First-principles data

monoclinic Zr2TaCN (C2)
functional: DFT-PBEsol
heat of formation: -1.09 eV per atom

Si2SeS3 (P21)
functional: DFT (LDA)
reciprocal of the direction-averaged inverse hole effective mass: 1.720 mₑ
frequency of the highest optical mode at Γ in the computed cell: 592.9 cm^-1
SiS2–SiSe2 mixing energy (P21/c endmembers as reference): 8.226 meV atom⁻¹

tetragonal Sn2CuIn (P4/mmm)
functional: DFT-PBEsol
lowest zone-center optical phonon frequency (negative if imaginary): -43.92 cm^-1

trigonal Ru2Al7 (P-31m)
functional: PET-OMat-S (machine-learned potential)
remark: without LO-TO splitting
highest optical phonon frequency at Γ: 361 cm^-1

rhombohedral Co3Al2 (R-3m)
functional: DFT-PBEsol
elastic modulus C13: 63.78 GPa
elastic modulus C33: 291.9 GPa
elastic modulus C44: 33.40 GPa
largest local spin magnetic moment μ_spin: 0.920 μB
ν (Hill average): 0.360
isotropic aggregate V_P: 5.923 km/s

tetragonal Ta2Se (P4/nmm), +1.6% uniaxial strain along [100]
functional: r2SCAN+D3(BJ)
calculated VBM–CBM gap: 0.00 eV
lab value: unstrained Ta2Se (P4/nmm): band gap = 0 eV (a metal, no gap)

hexagonal SrCu2Al3 (P6/mmm)
functional: DFT-r2SCAN
average DOS within approximately ±0.2 eV of the Fermi level: 0.291 states/eV per atom
intraband plasma frequency ω_p (isotropic average): 5.377 eV
unscreened plasma energy in the basal plane: 5.330 eV
ħω_p,c: 5.470 eV
product of resistivity and electron mean free path, averaged over directions: 15.15 10⁻¹⁶ Ω m²
ρλ figure of merit for basal-plane transport: 15.05 10⁻¹⁶ Ω m²

Zr2SSeTe2 (P3m1)
functional: rVV10
average DOS within approximately ±0.2 eV of the Fermi level: 0.239 states/eV per atom

fluorite-type MgF2 (Fm-3m)
functional: evGW0@r2SCAN
calculated VBM–CBM gap: 11.19 eV
lab value: MgF2 (P42/mnm): band gap = 12.0 eV

tetragonal Sr2Cu2CoO2S2 (I4/mmm)
functional: DFT-r2SCAN
remark: doubtful: the run may have ended in a false, metastable or unconverged electronic or spin state
average DOS within approximately ±0.2 eV of the Fermi level: 0.236 states/eV per atom
spin polarization around the Fermi energy: -77.10 %
largest local spin magnetic moment μ_spin: 2.109 μB
lab value: ordered moment = 3.81 μB (for Co, powder neutron diffraction)

orthorhombic LaYAl2 (Amm2)
functional: DFT-PBEsol
heat of formation: -0.35 eV per atom

trigonal Lu2S2Te (P-3m1), on the lattice of La2S2Te
functional: r2SCANh
calculated minimum vertical band gap: 3.071 eV

BeZn2Te3 (Cmc21)
functional: DFT-r2SCAN
ρ_calc: 5.471 g/cm^3
average nearest-neighbor distance: 2.515 angstrom
lattice parameter along the a axis: 12.60 angstrom
unit-cell edge length b: 7.278 angstrom
length of lattice vector c: 6.919 angstrom
average distance from the Zn site to its 4 nearest neighbors: 2.645 angstrom

MgNbGa2 (P4/mmm)
functional: DFT-r2SCAN
ρλ figure of merit for basal-plane transport: 12.33 10⁻¹⁶ Ω m²
product of resistivity and electron mean free path along the c direction: 9.056 10⁻¹⁶ Ω m²

hexagonal Zr4InGeN2 (P-6m2)
functional: DFT-r2SCAN
lattice parameter along the a axis: 3.298 angstrom
length of lattice vector c: 14.16 angstrom
ρ_calc: 7.225 g/cm^3
average nearest-neighbor distance: 2.451 angstrom

orthorhombic Sr2PdPtGe6 (Amm2)
functional: MACE-MPA-0 (machine-learned potential)
remark: without LO-TO splitting
highest optical phonon frequency at Γ: 208 cm^-1

rhombohedral Ga4Al3P7 (R3m), on the lattice of Ga4Al3As7
functional: DFT-PBEsol
calculated minimum vertical band gap: 1.184 eV

tetragonal MgCdZn2S4 (P-42m), -2% biaxial strain in the (001) plane
functional: PBEsol+D3(BJ)
strain energy per atom: 3.876 meV atom⁻¹
average of the two in-plane principal stresses (tension taken as positive): -1.452 GPa

tetragonal Cs2MgCdAs2 (P-4m2)
functional: DFT-PBEsol
remark: without LO-TO splitting
highest optical phonon frequency at Γ: 255 cm^-1

Tl4H3F (I4/mmm)
functional: DFT-r2SCAN
remark: without LO-TO splitting
highest optical phonon frequency at Γ: 432 cm^-1

cubic BaSrAlTaO6 (F-43m)
functional: DFT-PBEsol
remark: doubtful: two programs disagree under PBEsol
lattice thermal conductivity (κ_xx + κ_yy + κ_zz)/3 at 300 K: 6.473 W/m-K
mean κ_lat of the monoisotopic crystal at T = 300 K: 6.487 W/m-K

orthorhombic SrYLiSe3 (Cmcm)
functional: DFT-PBEsol
relative permittivity ε_r (electronic contribution, averaged over directions): 6.621
long-wavelength index of refraction (isotropic average): 2.573

tetragonal Sc3NiZn2 (P4/mmm)
functional: DFT-PBEsol
elastic modulus C33: 121.5 GPa
elastic modulus C44: 59.01 GPa
intraband plasma frequency ω_p (isotropic average): 4.453 eV
unscreened plasma energy in the basal plane: 4.617 eV
ħω_p,c: 4.106 eV
product of resistivity and electron mean free path, averaged over directions: 10.60 10⁻¹⁶ Ω m²

AgZn4 (C2/m)
functional: rVV10
average DOS within approximately ±0.2 eV of the Fermi level: 0.289 states/eV per atom